Task: estimate the GGA-PBEsol result for the (11-20) surface of ferroelectric LiTaO3 [R3c] (10.3 Å film).
Answer: VBM depth below vacuum 6.85 eV

Q: What does r²SCAN give for a (110)-oriented surface of InScN₂ [#123] (11.4 Å film)?
A: The VBM depth below vacuum is 3.86 eV.

Q: What does revPBE+D3 give for a (110)-oriented surface of rock salt BaS [#225] (11.2 Å film)?
A: The VBM depth below vacuum is 3.03 eV.
In the lab, BaS (cubic, Fm-3m) shows an ionisation energy of 4.9 eV (298 K, photoelectric threshold).

Task: estimate the PW91 result for a (112̄0)-oriented surface of wurtzite InN [#186] (5.3 Å film).
Answer: VBM depth below vacuum 5.28 eV

Task: estimate the GGA-PBE result for a (112̄0)-oriented surface of Cd₂AsCl [#156] (9.0 Å film).
Answer: VBM depth below vacuum 5.14 eV

Task: estimate the HSE result for the (001) surface of SnGeO4 [P2/c] (10.1 Å film).
Answer: VBM depth below vacuum 8.61 eV

Q: What does PBE0@PBE give for the (010) surface of MgZn3O4 [Cm] (4.9 Å film)?
A: The VBM depth below vacuum is 7.69 eV.

Q: What does r²SCAN give for a (001)-oriented surface of rock salt YN (7.4 Å film)?
A: The VBM depth below vacuum is 3.28 eV.

Q: What does optB88-vdW give for a sheet of SnO [Pnma] (4 layers)?
A: The VBM depth below vacuum is 5.04 eV.
In experiments on SnO (P4/nmm), the ionisation energy is 4.65 eV (film, p-type, measured in air, photoelectron spectroscopy in air).

Task: estimate the rSCAN result for a (010)-oriented surface of ZnCd₃Se₂Te₂ [#8] (11.1 Å film).
Answer: VBM depth below vacuum 5.75 eV

Task: estimate the HSE06@PBE result for a two-dimensional structure of Mo₃Se₅Te [#8] (2 layers) (remark: doubtful).
Answer: VBM depth below vacuum 4.93 eV

Q: What does r2SCAN+rVV10 give for a two-dimensional structure of SnF₄ [#139] (2 layers)?
A: The VBM depth below vacuum is 11.32 eV.

Q: What does GGA-PBEsol give for a (112̄0)-oriented surface of LaLi₃CSe [#156] (8.1 Å film)?
A: The VBM depth below vacuum is 3.28 eV.

Q: What does HSE06@PBE give for a two-dimensional structure of PtHfS₂Se₂ [#6] (2 layers) (remark: doubtful)?
A: The VBM depth below vacuum is 6.27 eV.

Q: What does GGA-PBEsol give for a (100)-oriented surface of In₂BSb₃ [#44] (4.2 Å film)?
A: The VBM depth below vacuum is 4.76 eV.

Task: estimate the rev-vdW-DF2 result for a two-dimensional structure of W₂Se₃Te [#31] (2 layers) (remark: doubtful).
Answer: VBM depth below vacuum 4.63 eV

Task: estimate the GGA-PBE result for the (11-20) surface of GaAlSb2 [R3m] (8.8 Å film).
Answer: VBM depth below vacuum 4.70 eV

Q: What does r²SCAN give for a (112̄0)-oriented surface of ZnHgSeTe [#160] (4.3 Å film)?
A: The VBM depth below vacuum is 5.63 eV.

Task: estimate the PW91 result for the (100) surface of AlB2N3 [I-4m2] (6.8 Å film).
Answer: VBM depth below vacuum 5.38 eV

Q: What does rSCAN give for a (010)-oriented surface of AlGa₂NP₂ [#8] (7.3 Å film)?
A: The VBM depth below vacuum is 5.84 eV.

Q: What does GGA-PBEsol give for a (010)-oriented surface of AlB₃N₃P [#8] (5.6 Å film)?
A: The VBM depth below vacuum is 5.36 eV.

Task: estimate the GGA-PBE result for a (110)-oriented surface of alpha-InCuSe₂ (8.3 Å film).
Answer: VBM depth below vacuum 5.02 eV
In experiments on InCuSe2 (I-42d), the ionisation energy is 5.65 eV (single crystal, (011) face, photoelectron spectroscopy).

Task: estimate the rev-vdW-DF2 result for a (100)-oriented surface of Sc₄YN₅ [#12] (18.8 Å film).
Answer: VBM depth below vacuum 4.10 eV

Q: What does HSE06@PBE give for a (100)-oriented surface of θ-Al₂O₃ [#12] (5.7 Å film)?
A: The VBM depth below vacuum is 8.36 eV.